Computed values

Experiment gives BeS (F-43m) a band gap of 5.5 eV.
Q: What does DSH give for zinc-blende beryllium sulfide?
A: The computed band gap is 4.6 eV.

Q: What does DFT (LDA) give for Ba2SrAs2 in P-3m1 (+1.5% biaxial strain in the (0001) plane, other dimensions held)?
A: The computed band gap is 0.2 eV.

In experiments on unstrained Ta2Se (P4/nmm), the band gap is 0 eV (a metal, no gap).
Q: What does HSE06+D3(BJ) give for Ta2Se in P4/nmm (+2.4% axial strain along [100] at fixed cross-section)?
A: The computed band gap is 0.0 eV.

As measured, YbMn2Sb2 (P-3m1) has a band gap of 0.4 eV (single crystal, thermal activation of resistance).
Q: What does hybrid DFT (HSE06) give for YbMn2Sb2 in P-3m1 (remark: not the ground state)?
A: The computed band gap is 0.0 eV.

As measured, Hf3S5Se (alloy, P-3m1) has a band gap of 1.73 eV (300 K, optical absorption edge).
Task: estimate the HSE06+D3(BJ) result for Hf3S5Se in R3.
Answer: computed band gap 1.4 eV

Task: estimate the DFT (PBEsol) result for KNaZnO2 in C2/c.
Answer: computed band gap 1.8 eV

Task: estimate the HSE12 result for Co6Zn3Si2Ge in Cmmm ((001) in-plane biaxial strain of +2%).
Answer: computed band gap 0.0 eV

Q: What does r²SCANh give for AgZnInSe3 in Cm?
A: The computed band gap is 1.0 eV.

Q: What does ωB97X give for SrPbS2 in P4/mmm?
A: The computed band gap is 5.3 eV.

Q: What does hybrid DFT (HSE06) give for CsHO in Cmc21?
A: The computed band gap is 5.4 eV.

Task: estimate the hybrid DFT (HSE06) result for Sr2TlIO6 in R3.
Answer: computed band gap 3.6 eV

Task: estimate the r²SCANh result for BaSrGeSe4 in Pm.
Answer: computed band gap 2.4 eV

Measurements on unstrained CuCd2InSe4 (alloy, F-43m) find a band gap of 1.05 eV.
Task: estimate the SOGGA11-X result for CuCd2InSe4 in Cm ((010) in-plane biaxial strain of -1%).
Answer: computed band gap 2.4 eV

Task: estimate the DFT (r2SCAN) result for MgTi2Ta in Cmmm (on the lattice of MgSc2Ta).
Answer: computed band gap 0.0 eV

Q: What does HISS give for Hf2WAl3 in R-3m?
A: The computed band gap is 0.0 eV.

Measurements on TaN (ε, hexagonal, P-62m) at ambient pressure find a band gap of 0 eV (a metal, no gap).
Q: What does hybrid DFT (HSE06) give for ε-tantalum nitride in P-62m (at 2 GPa)?
A: The computed band gap is 0.0 eV.

Q: What does HSEsol give for VMoIrAu in Pmmm (keeping the VMoIrRh lattice)?
A: The computed band gap is 0.0 eV.

Task: estimate the r²SCANh result for Ti3GeO8 in Pmmm.
Answer: computed band gap 2.8 eV

Task: estimate the N12 result for CsRbSbF5 in Amm2 (+1.6% biaxial strain in the (100) plane).
Answer: computed band gap 5.0 eV

Q: What does r²SCAN+SOC give for NaIrSe2 in R-3m?
A: The computed band gap is 1.1 eV.

Q: What does PBEsol0 give for BeZnS2 in P3m1 (-2% uniaxial strain along [1-100])?
A: The computed band gap is 4.6 eV.

Task: estimate the DFT (PBEsol) result for CaNiC2 in Amm2.
Answer: computed band gap 0.0 eV

Q: What does optB88-vdW give for Ag3AuTeSe in R3?
A: The computed band gap is 0.2 eV.

Q: What does hybrid DFT (HSE06) give for Sc2AsSe in R-3m (keeping the Sc2AsS lattice)?
A: The computed band gap is 0.0 eV.

Task: estimate the hybrid DFT (HSE06) result for In7NP6 in I-4m2.
Answer: computed band gap 0.9 eV

Q: What does DSH+SOC give for Ba2Lu2O5 in P4/mmm ((001) in-plane biaxial strain of +3%)?
A: The computed band gap is 4.7 eV.

Task: estimate the DD-r²SCANH result for osmium tetroxide in I-42m (at 2 GPa).
Answer: computed band gap 6.0 eV

Task: estimate the hybrid DFT (HSE06) result for ZrPtPdMg in F-43m.
Answer: computed band gap 0.0 eV

Q: What does hybrid DFT (HSE06) give for BaSeBr in Immm (uniaxial [010] strain of -1.5%)?
A: The computed band gap is 2.5 eV.

Q: What does DFT (PBEsol) give for CsBH4 in F-43m?
A: The computed band gap is 5.5 eV.

Experimentally, SbSeBr (SbSI type, Pnma) has a band gap of 1.84 eV.
Task: estimate the DD-r²SCANH result for SbSeBr in R3m.
Answer: computed band gap 1.4 eV

Task: estimate the hybrid DFT (HSE06) result for yttrium oxytelluride in I4/mmm (uniaxial [100] strain of +0.8%).
Answer: computed band gap 1.6 eV